Simulation summary

[DFT (PBEsol)] Ga3Al3N5P (space group Cm), +1.5% biaxial strain in the (001) plane: volume = 12.5 Å³ per atom
[DFT (PBE)] ZrTa2N3 (space group C2/m), -0.75% uniaxial strain along [001]: volume = 11.2 Å³ per atom
[DFT (PBEsol)] shandite Ni3Pb2S2, -1% (0001) biaxial strain: volume = 17.0 Å³ per atom; vs measured: unstrained Ni3Pb2S2 (R-3m): volume = 17.51 Å³/atom (diffraction)
[DFT (r2SCAN)] monoclinic Ga4B2N3Sb3 (space group Cm): volume = 17.0 Å³ per atom
[MACE-MPA-0 (machine-learned potential)] monoclinic HfTa3Si4 (space group Pm): volume = 15.6 Å³ per atom
[MACE-MPA-0 (machine-learned potential)] orthorhombic HfVNbN3 (space group Imm2), at 16 gigapascals: volume = 10.1 Å³ per atom
[DFT (PBE)] TiTaSiGe (space group Pmmn), +2.4% biaxial strain in the (100) plane: volume = 16.3 Å³ per atom
[rev-vdW-DF2] beta-H2CoO2, -0.8% (0001) biaxial strain: volume = 7.7 Å³ per atom
[SevenNet-0 (machine-learned potential)] monoclinic Ge3N2P2 (space group Pm), -2% (001) biaxial strain: volume = 16.2 Å³ per atom
[rigid-ion Morse (force field)] MgCo3O4 (space group P3m1) (remark: not the ground state): volume = 12.0 Å³ per atom
[DFT-LDA] α-GeSe (space group Pnma) (remark: doubtful: it relaxed to a cell whose proportions differ from the given one's by over 8%): volume = 21.4 Å³ per atom; vs measured: volume = 22.91 Å³/atom (diffraction)
[DFT (PBE)] orthorhombic ordered Ta0.25Nb0.75N (space group Pmm2), uniaxially strained by +3% along [010]: volume = 11.2 Å³ per atom
[GFN1-xTB (tight binding)] rock-salt InAs (space group Fm-3m): volume = 19.5 Å³ per atom; vs measured: InAs (F-43m): volume = 27.79 Å³/atom (diffraction)
[CHGNet 0.3.0 (machine-learned potential)] orthorhombic Nb2O5 (space group Pbam), uniaxially strained by +0.5% along [010] (remark: doubtful: it relaxed to a cell whose proportions differ from the given one's by over 8%): volume = 18.5 Å³ per atom; vs measured: unstrained Nb2O5 (C2/c): volume = 11.91 Å³/atom (diffraction)
[DFT (r2SCAN)] tetragonal Ca3LaGe8 (space group P-4m2), +1% (100) biaxial strain: volume = 23.7 Å³ per atom
[PBE+U] rhombohedral Pb2FeNb6O18 (space group R3): volume = 14.8 Å³ per atom